{"compound": "zinc-blende ZnS", "space_group": "F-43m", "system": "+1% biaxial strain in the (111) plane", "method": "WC", "theoretical energy band gap [eV]": 2.10, "measured": "unstrained ZnS (sphalerite, F-43m): band gap 3.6 eV"}
{"compound": "Ba2ZrSnO6", "space_group": "P4/mmm", "method": "DFT (PBEsol)", "theoretical energy band gap [eV]": 3.33, "measured": "BaZr0.5Sn0.5O3 (alloy, Pm-3m): band gap 4.2 eV (UV-vis diffuse reflectance at room temperature)"}
{"compound": "WMoS3Se", "space_group": "P3m1", "system": "under biaxial strain of -0.8% in the (0001) plane", "method": "PBEsol0", "theoretical energy band gap [eV]": 1.92}
{"compound": "Re3Mn3In2C2", "space_group": "P-4m2", "system": "-4.5% equibiaxial strain in (001), other strain components zero", "method": "DFT (PBEsol)", "remark": "not the ground state", "theoretical energy band gap [eV]": 0.00}
{"compound": "tetragonal silicon disulfide", "space_group": "I-42d", "method": "GW (G0W0 from PBE)", "theoretical energy band gap [eV]": 4.31}
{"compound": "TaW4CN4", "space_group": "P-6m2", "system": "under biaxial strain of +1% in the (0001) plane", "method": "revPBE", "theoretical energy band gap [eV]": 0.00}
{"compound": "TaNbC", "space_group": "P-3m1", "system": "+1.5% biaxial strain in the (11-20) plane", "method": "DFT (r2SCAN)", "theoretical energy band gap [eV]": 0.00}
{"compound": "TiMo3S8", "space_group": "P-6m2", "method": "vdW-DF-cx", "theoretical energy band gap [eV]": 0.00}